Ga<sub>4</sub>Sb<sub>3</sub>Se<sub>4</sub> (space group P312, no. 149), start: r²SCAN; GW (G0W0@r2SCAN); calculated E<sub>gap</sub> 1.29 eV
Au<sub>2</sub>BeO<sub>4</sub> (space group P4/nmm, no. 129); DD-r2SCANH with spin-orbit coupling; calculated E<sub>gap</sub> 3.21 eV
Mg<sub>2</sub>N<sub>10</sub>Ti<sub>9</sub> (space group P-3m1, no. 164); DFT-r2SCAN; calculated E<sub>gap</sub> 0.00 eV
Cl<sub>3</sub>Eu<sub>3</sub>Pt (space group I4<sub>1</sub>32, no. 214); r2SCAN+rVV10; calculated E<sub>gap</sub> 0.00 eV
Lu<sub>2</sub>Mn<sub>3</sub>O<sub>6</sub> (space group P-1, no. 2); DFT-HSE06; calculated E<sub>gap</sub> 2.89 eV
AgAsCa<sub>4</sub>Se<sub>2</sub> (space group I4/mmm, no. 139); G0W0 with spin-orbit coupling; calculated E<sub>gap</sub> 2.46 eV
Al<sub>10</sub>Li<sub>8</sub>MgO<sub>20</sub> (space group P-1, no. 2); DFT-HSE06; calculated E<sub>gap</sub> 8.16 eV
BaBeGeO<sub>4</sub> (space group P2<sub>1</sub>/c, no. 14); DFT-HSE06; calculated E<sub>gap</sub> 5.88 eV
bixbyite Al2O3 (space group Ia-3); DFT-r2SCAN; calculated E<sub>gap</sub> 6.31 eV [expt.: Al2O3 (R-3c): band gap 8.8 eV]
Zn5SeS4 (space group R3m); HSE06+D3; calculated E<sub>gap</sub> 2.81 eV
Li<sub>2</sub>Mg<sub>2</sub>O<sub>9</sub>W<sub>2</sub> (space group P3c1, no. 158); DFT-HSE06; calculated E<sub>gap</sub> 5.08 eV
CaP<sub>2</sub>Sn<sub>2</sub> (space group R-3m, no. 166); DFT-HSE06; calculated E<sub>gap</sub> 0.00 eV
MgO<sub>5</sub>Si<sub>2</sub> (space group Pbcn, no. 60); DFT-HSE06; calculated E<sub>gap</sub> 6.89 eV
BN<sub>3</sub>Zn<sub>3</sub> (space group P4/mmm, no. 123); DFT-r2SCAN; calculated E<sub>gap</sub> 0.00 eV
Ba<sub>2</sub>CdO<sub>7</sub>Ti<sub>2</sub> (space group P-42<sub>1</sub>m, no. 113); DFT-HSE06; calculated E<sub>gap</sub> 5.18 eV
Tc3RuO (space group P-3m1), no spin; DFT-r2SCAN; calculated E<sub>gap</sub> 0.00 eV
Ba<sub>3</sub>Bi<sub>2</sub>Se<sub>6</sub> (space group C2/m, no. 12); DFT-HSE06; calculated E<sub>gap</sub> 1.24 eV
Na<sub>2</sub>O<sub>15</sub>P<sub>3</sub>SbTi<sub>2</sub> (space group P-1, no. 2); DFT-HSE06; calculated E<sub>gap</sub> 4.57 eV
I<sub>2</sub>Na<sub>2</sub>SrTe (space group I4/mmm, no. 139); DFT-HSE06; calculated E<sub>gap</sub> 3.19 eV
Be<sub>2</sub>MgO<sub>4</sub>Zn (space group Pc, no. 7); DFT-HSE06; calculated E<sub>gap</sub> 5.60 eV
CdInSbTe (space group R3m, no. 160); HSE06+D3; calculated E<sub>gap</sub> 1.00 eV
N<sub>2</sub>ScY (space group R-3m, no. 166); an optimally tuned hybrid with spin-orbit coupling; calculated E<sub>gap</sub> 0.75 eV
Ga2Ge2O7 (space group C2/m); r2SCANh; calculated E<sub>gap</sub> 4.35 eV
AlBaGeN<sub>3</sub> (space group Pmc2<sub>1</sub>, no. 26); DFT-HSE06; calculated E<sub>gap</sub> 3.45 eV